Ti2CO (I41/amd) by r2SCAN → atomic volume 10 A^3/atom
NaTi₇V₇O₂₄(SO₄) (P1, No. 1) by HSE06 → atomic volume 12 A^3/atom
La₂ScZrN₄ (P3̄m1, No. 164) by r2SCAN → atomic volume 14 A^3/atom
Pt₃Sc₄GeO₁₄ (R3̄m, No. 166) by r2SCAN → atomic volume 11 A^3/atom
YMnSi (P4/nmm) by SCAN → atomic volume 19 A^3/atom
antifluorite rubidium(I) oxide by r²SCAN+rVV10 → atomic volume 25 A^3/atom [expt.: volume 25.52 Å³/atom (diffraction)]
BiZn7O3F13 (P21) by r²SCAN+rVV10 → atomic volume 12 A^3/atom
Mg12Ni23VO36 (Cm) by r²SCAN+U → atomic volume 9 A^3/atom
Cs6Ag3Ta2SbTe12 (C2/c) by r²SCAN+rVV10 → atomic volume 40 A^3/atom
ordered Ta₀.₅Nb₀.₅O₂ (P2₁, No. 4) by r2SCAN → atomic volume 12 A^3/atom
ThFeAl (P-62m) by r2SCAN → atomic volume 20 A^3/atom
In₈Ga₇Al₁₆RhO₄₈ (P2, No. 3) by HSE06 → atomic volume 12 A^3/atom
Eu₄ZrN₄ (C2/c, No. 15) by r2SCAN → atomic volume 17 A^3/atom
indium(I) tetrafluoroborate (InBF₄) (Pnma, No. 62) by r²SCAN+rVV10 → atomic volume 15 A^3/atom [expt.: volume 16.09 Å³/atom (diffraction)]
Tl₂OsO₅ (P6₃/m, No. 176) by PBEsol → atomic volume 17 A^3/atom
rhombohedral germanium(II) selenide (R3m, No. 160), treated as non-magnetic by r²SCAN+rVV10 → atomic volume 23 A^3/atom [expt.: GeSe (Pnma): volume 22.91 Å³/atom (diffraction)]
ordered HgSn₀.₅Si₀.₅P₂ (I4̄, No. 82) by r2SCAN → atomic volume 23 A^3/atom
neodymium dioxymonocarbonate (Nd₂O₂(CO₃)) (Cmcm, No. 63) by r2SCAN → atomic volume 14 A^3/atom
NbMo2Te5I (Pmmn) by r2SCAN → atomic volume 28 A^3/atom
V₄Ni₂Pt₃ (Immm, No. 71) by r2SCAN → atomic volume 13 A^3/atom
Mn2Co2GaAl3 (C2/m) by r2SCAN → atomic volume 13 A^3/atom
bismuth sesquioxide (Bi₂O₃) (P4₂/n, No. 86) by r2SCAN → atomic volume 17 A^3/atom [expt.: Bi2O3 (P-421c): volume 16.91 Å³/atom (diffraction)]
Mo4GaB4 (P-4m2) by r2SCAN → atomic volume 11 A^3/atom
Y7Ge6Se20 (P2/m) by r²SCAN+rVV10 → atomic volume 28 A^3/atom
HfMo₃O₈ (P3m1, No. 156) by HSE06 → atomic volume 11 A^3/atom
Mo₂₄Se₃₁ (R3, No. 146) by r2SCAN → atomic volume 23 A^3/atom
RaBaCuScO₃Te (P4/nmm, No. 129) by r²SCAN+rVV10 → atomic volume 19 A^3/atom
Mg₃PtSi₄P₈ (P4̄, No. 81) by r2SCAN → atomic volume 20 A^3/atom
Ca₂Cu₆Pt₇AuO₂₄ (P1̄, No. 2) by r2SCAN → atomic volume 11 A^3/atom
SbSe₂ (C2/m, No. 12) by r²SCAN+rVV10 → atomic volume 27 A^3/atom
tetragonal diruthenium trisilicide by r2SCAN → atomic volume 14 A^3/atom [expt.: volume 13.47 Å³/atom (diffraction)]
MnTi₇O₁₆ (P2/m, No. 10) by r2SCAN → atomic volume 10 A^3/atom